vdW-DF-cx predicts that CdZnS2 [P-6m2] has a calculated E$_{g}$ (direct) of 0.224 eV.
PBEsol gives Ba$_{2}$SrF$_{6}$ [P$\bar{3}$m1, no. 164] a calculated E$_{g}$ (direct) of 6.774 eV.
HSE06@PBE predicts that Sn$_{8}$S$_{3}$Se$_{3}$Te$_{2}$ [Pm, no. 6] (+1.5% uniaxial strain parallel to [100]) has a calculated E$_{g}$ (direct) of 0.986 eV.
PBEsol predicts that GaAlAs2 [P2/m] (remark: doubtful: the gap is so narrow that the bands may be crossed or inverted) has a calculated E$_{g}$ (direct) of 0.176 eV.
PBE0@PBE gives AlGaO$_{3}$ [Cm, no. 8] (+4.5% uniaxial strain parallel to [100]) a calculated E$_{g}$ (direct) of 5.392 eV. In the lab, AlGaO3 (alloy, R-3c) shows a band gap of 6.45 eV (film, XPS energy-loss onset).
HSE06@PBE gives ZnK4P2 [C2221] (under biaxial strain of +4.5% in the (001) plane) a calculated E$_{g}$ (direct) of 1.587 eV.
PBE predicts that La$_{2}$O$_{2}$Se [P$\bar{3}$m1, no. 164] ((0001) plane strained biaxially by -3%, remaining dimensions unchanged) has a calculated E$_{g}$ (direct) of 2.522 eV.
r2SCAN0 predicts that ordered Ge$_{0.3125}$Si$_{0.6875}$ [Pm, no. 6] (-1% equibiaxial strain in (010)) has a calculated E$_{g}$ (direct) of 1.499 eV.
B3LYP predicts that ordered Na$_{0.5}$Li$_{0.5}$C [Imm2, no. 44] ((010) plane strained biaxially by +3%, remaining dimensions unchanged) has a calculated E$_{g}$ (direct) of 5.328 eV.
B3LYP predicts that beta-Si3N4 [P63/m] (started as P63/m) has a calculated E$_{g}$ (direct) of 6.577 eV. Experiment gives Si3N4 (Fd-3m) a band gap of 5.05 eV.
GW (G0W0@PBE) gives rutile GeO$_{2}$ [P4$_{2}$/mnm, no. 136] a calculated E$_{g}$ (direct) of 2.743 eV. In the lab, GeO2 (P42/mnm) shows a band gap of 4.68 eV (rutile, 10 K, optical absorption).
LDA gives LiBO$_{2}$ [P2$_{1}$/c, no. 14] (-1.5% equibiaxial strain in (001)) a calculated E$_{g}$ (direct) of 5.360 eV. In the lab, unstrained LiBO2 (P21/c) shows an optical gap of 7.56 eV (vacuum-UV transmission cutoff).
HSE06 predicts that NbTaLa$_{2}$O$_{8}$ [P2, no. 3] has a calculated E$_{g}$ (direct) of 5.214 eV.
HSE06 gives an ultrathin sheet of ordered Sn$_{0.5}$Ge$_{0.5}$Se (uniaxial Δa/a$_{0}$ = -1%, with a the shortest lattice vector) (remark: doubtful: the k-points may have missed a band edge, or a crossing of bands) a calculated E$_{g}$ (direct) of 1.714 eV.
PBEsol gives YSc2InN4 [R3m] (-2.4% biaxial strain in the (0001) plane) a calculated E$_{g}$ (direct) of 1.271 eV.
r²SCAN gives K$_{2}$TeCl$_{6}$ [P2$_{1}$/c, no. 14] a calculated E$_{g}$ (direct) of 3.166 eV.
PBE+D3(BJ) gives HgClI [P-4m2] a calculated E$_{g}$ (direct) of 0.740 eV.
GW (G0W0@LDA) predicts that zinc-blende ScN [F-43m] has a calculated E$_{g}$ (direct) of 3.581 eV. In experiments on ScN (rock-salt, Fm-3m), the smallest direct gap is 2.1 eV.
SCAN gives chalcopyrite AlAgTe$_{2}$ (+0.75% equibiaxial strain in (001)) a calculated E$_{g}$ (direct) of 1.343 eV. Measurements on unstrained AlAgTe2 (chalcopyrite, I-42d) find a band gap of 2.2 eV.
PBEsol gives scheelite HfGeO$_{4}$ (+4.5% [100]/[001] shear strain) a calculated E$_{g}$ (direct) of 4.292 eV.
rev-vdW-DF2 predicts that NbScBa$_{2}$O$_{6}$ [P4/mmm, no. 123] (+3% uniaxial strain parallel to [110]) has a calculated E$_{g}$ (direct) of 0.580 eV.
HSE06@PBE gives AlGa$_{2}$As$_{3}$ [P3m1, no. 156] a calculated E$_{g}$ (direct) of 1.728 eV.
GW (G0W0@PBE) predicts that rock salt BaO has a calculated E$_{g}$ (direct) of 3.294 eV. In the lab, it shows a smallest direct gap of 3.98 eV (NaCl type, single crystal, 2 K, direct gap at X point).
WC predicts that LuLaO$_{3}$ [P3m1, no. 156] has a calculated E$_{g}$ (direct) of 4.301 eV. In the lab, LuLaO3 (perovskite, Pnma) shows an optical gap of 5.6 eV.